| formula | symmetry | system | theory | remark | result | observed |
|---|---|---|---|---|---|---|
| HfSi2N4 | Pm, #6 | - | DFT-PBEsol | - | volume per atom 12.2 Å³/atom | - |
| InGaPAs | Cm, #8 | (001) biaxial strain, ε = -2.25% | PBEsol+D3 | - | strain energy per atom 9.063 meV atom⁻¹; average in-plane normal stress (+ tensile, − compressive) -2.757 GPa | - |
| CaTiCo10 | P6/mmm, #191 | -4.5% (0001) biaxial strain, out-of-plane dimension fixed | DFT-PBE | doubtful | mean NN distance 2.374 Å; smallest first-neighbour distance of calcium 2.632 Å; distance from calcium to the furthest atom in its first coordination sphere 2.632 Å | - |
| WC-type NbN | P-6m2 | - | DFT-PBEsol | - | volume per atom 10.6 Å³/atom | volume = 10.44 Å³/atom (diffraction) |
| InSbPAs | Pmm2, #25 | - | DFT-PBEsol | doubtful | avg. Fermi velocity v_F 6.163 10⁵ m/s | - |
| ordered ZnS0.5Se0.5 | P-4m2, #115 | - | DFT-PBE | - | Voigt–Reuss–Hill shear modulus 30.02 GPa; modulus of elasticity (Hill average) 77.83 GPa; elastic tensor component C11 112.0 GPa; elastic tensor component C12 28.72 GPa; elastic tensor component C13 50.83 GPa | - |
| Ca3NAs | Pnma | +1% biaxial strain in the (010) plane | PBE0@PBE | - | calculated direct gap E_g,dir 2.595 eV | - |
| AlB5N6 | P-62m, #189 | under uniaxial strain of +3% in the [1-100] direction | DFT (LDA) | - | strain energy per atom 16.85 meV atom⁻¹; stress along the uniaxial loading direction (positive for tension) 19.18 GPa | - |
| ordered InP0.5Sb0.5 | R-3m, #166 | - | PET-OMat-S (machine-learned potential) | without LO-TO splitting | highest-frequency Γ mode without LO–TO splitting 171 cm⁻¹ | - |
| wurtzite BeTe | P63mc | - | MACE-MPA-0 (machine-learned potential) | - | bulk modulus B_0 62 GPa | BeTe (zinc blende (B3), F-43m): bulk modulus = 66.8 GPa (powder, 300 K) |
| cubic BaZrO3 | Pm-3m | -2.4% uniaxial strain along [111] | DFT (LDA) | - | calculated energy band gap 3.00 eV | unstrained BaZrO3 (cubic perovskite, Pm-3m): band gap = 4.74 eV (UV-visible transmittance) |
| ordered Mg0.75Zn0.25O | Pm-3m, #221 | - | HSE06@PBE | - | calculated direct gap E_g,dir 4.872 eV | - |
| Li2RhAl | F-43m | +3.6% uniaxial strain along [110] | MACE-MPA-0 (machine-learned potential) | - | volume per atom 13.8 Å³/atom | unstrained Li2RhAl (F-43m): volume = 13.57 Å³/atom (diffraction) |
| FeCo3 | Pmm2, #25 | (001) biaxial strain, ε = +0.5% | DFT-PBEsol | - | net magnetic moment μ 1.76 μB per atom | - |
| Ti2Rh5Co2Al5 | P4mm | - | rev-vdW-DF2 | doubtful: it includes the strain energy of another functional's geometry | ΔH_f -0.86 eV/atom | - |
| NbSiC2 | P3m1 | - | PET-OMat-S (machine-learned potential) | - | lowest q = 0 optical phonon frequency ν_opt (minus sign if imaginary) 64.19 cm⁻¹ | - |